Computed values

RbBe2BO3F2 [R32, No. 155], uniaxially strained by -3% along [0001]
functional: HSE06@PBE
calculated band gap: 8.09 eV
lab value: unstrained RbBe2BO3F2 (R32): optical gap = 8.18 eV (UV absorption edge)

W4PBr [P4mm], on the lattice of W4PI
functional: rev-vdW-DF2
calculated band gap: 0.00 eV

TiSiC2 [R3m, No. 160], uniaxially strained by +1.6% along [0001]
functional: PBEsol
calculated band gap: 1.19 eV

ordered In0.5Al0.5Bi [Pmmm, No. 47], applied [001]–[100] shear of +5.4%
functional: PBEsol+D3
calculated band gap: 0.00 eV